Simulation summary

Ti4O5 in I4/m | AM05 | density of states N(E) averaged over approximately E$_F$ ± 0.2 eV: 0.454 states/eV per atom
Sc$_2$RhSn in #123 | PBEsol | ⟨ρλ⟩ (orientational average): 15.93 10⁻¹⁶ Ω m² | product of resistivity and electron mean free path in the ab plane: 16.51 10⁻¹⁶ Ω m² | c-axis resistivity–mean free path product: 14.88 10⁻¹⁶ Ω m² | Poisson's ratio (Voigt–Reuss–Hill average): 0.352 | longitudinal acoustic velocity (polycrystalline average): 4.600 km s⁻¹ | polycrystalline transverse sound velocity: 2.200 km s⁻¹
Ru$_2$PtAl$_3$ in #65 | PBEsol | Debye temperature from elastic constants: 490.2 K
LaYO$_2$Te in #107 | r²SCAN+D3(BJ) | relative permittivity ε$_r$ (electronic contribution, averaged over directions): 6.324 | mean long-wavelength refractive index: 2.515 | signed birefringence (n$_ε$ − n$_ω$): -0.245
Pd$_5$SnSe$_2$ in #139, +1.5% (001) biaxial strain | rVV10 | calculated bandgap energy: 0.00 eV
K$_3$AgBr$_3$I in #8 | PET-OMat-S (machine-learned potential) | softest optical mode frequency at q = 0 (negative if unstable): 34.67 1/cm
AgY$_2$ in #123 | PBEsol | bulk modulus K: 58 GPa
Zr$_2$CN in #59, lattice parameters set to Nb$_2$CN values | PBEsol | bulk resistivity at room temperature: 7.8 μΩ·cm
CsNaSeF6 in P312, -1% biaxial strain in the (0001) plane | LDA | volume: 18.7 Å^3/atom
LiAuH$_2$ in #166, under uniaxial strain of -1% in the [11$\bar{2}$0] direction | HSE06 | softest optical mode frequency at q = 0 (negative if unstable): 216.4 1/cm
CrB-type YGe, +1.6% (001) biaxial strain | HSEsol | softest optical mode frequency at q = 0 (negative if unstable): 108.8 1/cm
Ba$_3$SrNb$_2$O$_9$ in #164, +3% uniaxial deformation along [11$\bar{2}$0], cell otherwise fixed | r²SCAN (remark: without LO-TO splitting) | highest-frequency Γ mode without LO–TO splitting: 813 1/cm
GaBNSb in #156, +3.6% (0001) biaxial strain | r²SCAN | density of states N(E) averaged over approximately E$_F$ ± 0.2 eV: 0.128 states/eV per atom | unscreened plasma energy averaged over polarisation directions: 2.603 eV | in-plane Drude plasma frequency: 2.933 eV | ⟨ρλ⟩ (orientational average): 42.04 10⁻¹⁶ Ω m² | product of resistivity and electron mean free path in the ab plane: 33.34 10⁻¹⁶ Ω m² | strain-induced change in total energy: 31.55 meV per atom
Pd$_2$PtCu in #123 | r²SCAN | density of states N(E) averaged over approximately E$_F$ ± 0.2 eV: 1.407 states/eV per atom | Fermi velocity averaged over the Fermi surface: 2.759 10⁵ m/s
dolomite (CaMgC$_2$O$_6$), under uniaxial strain of +0.5% in the [0001] direction | LDA | volume: 10.2 Å^3/atom [measured: unstrained CaMgC2O6 (R-3): volume = 10.72 Å³/atom (diffraction)]
Mg$_2$HgZn$_2$Se$_5$ in #160 | PBEsol | harmonic mean of the directional hole effective masses: 0.240 m_0 | shear modulus (VRH average): 18.01 GPa | Hill-averaged Young's modulus: 48.60 GPa | C$_{11}$: 81.91 GPa | C$_{12}$: 39.15 GPa
InGa$_3$PSb$_2$As in #25, under uniaxial strain of -3% in the [001] direction | PBEsol | volume: 26.0 Å^3/atom
Al$_3$GaP$_2$As$_2$ in #38, under uniaxial strain of -1.6% in the [100] direction | r²SCAN+D3(BJ) | softest optical mode frequency at q = 0 (negative if unstable): 78.60 1/cm | relative permittivity ε$_r$ (electronic contribution, averaged over directions): 8.299 | mean long-wavelength refractive index: 2.881
CsIrSe2 in R-3m | r²SCAN | total (electronic + ionic) dielectric constant: 11.7
CdAg2TiS4 in I-4 | PBEsol | Debye temperature from elastic constants: 190.7 K
NdIrSi$_3$ in #107 | PBEsol | ΔH$_f$: -0.89 eV/atom
Sc$_2$Ag$_2$C in #166 | r²SCAN | volume: 17.3 Å^3/atom
A15 Nb3Sn in Pm-3n | LDA | density of states N(E) averaged over approximately E$_F$ ± 0.4 eV: 1.189 states/eV per atom
SrGaAlTe$_4$ in #125 | Hartree-Fock (remark: without LO-TO splitting) | highest-frequency Γ mode without LO–TO splitting: 365 1/cm